Calculated properties

TiGe (space group Cmcm, orthorhombic), (001) face, t_film = 12.8 Å
functional: PBEsol
WF: 3.99 eV

M-YTaO₄ (space group C2/c, monoclinic)
functional: MACE-MPA-0+D3(BJ) (machine-learned potential)
cell volume per atom: 12.4 Å³/atom
lab value: YTaO4 (P2/c): volume = 12.21 Å³/atom (diffraction)

RhCoNiAl₃ (space group P3m1, trigonal)
functional: HSE06
theoretical band gap: 0.00 eV

TiNbMoCo (space group F4̄3m, cubic), point defect Cu_Co, substitution level 1/8
functional: SOGGA
D(E) averaged from about 0.4 eV below to about 0.4 eV above EF: 0.741 states/eV per atom
degree of spin polarisation around EF: 3.14 %
maximum site-projected spin moment: 0.166 μB

PbFAt (space group P4/nmm, tetragonal), free-standing 2D crystal, 2-layer-thick film
functional: rev-vdW-DF2
EA: 4.45 eV

K4AuCuAs2 (space group C2/m), neutral K vacancy, 32-atom cell
functional: PBEsol
theoretical width of the largest electronic gap close to EF: 1.032 eV
theoretical occupied-unoccupied gap: 0.000 eV

In₃Ga₂PSb₄ (space group Imm2, orthorhombic), (100) face, t_film = 4.4 Å
functional: r2SCAN
surface energy σ: 0.39 J m⁻²

D024 TiPt₃, point defect Li_Pt (site 2 of 2), substitution level 1/24
functional: r2SCAN
D(E) averaged from about 0.4 eV below to about 0.4 eV above EF: 0.493 states/eV per atom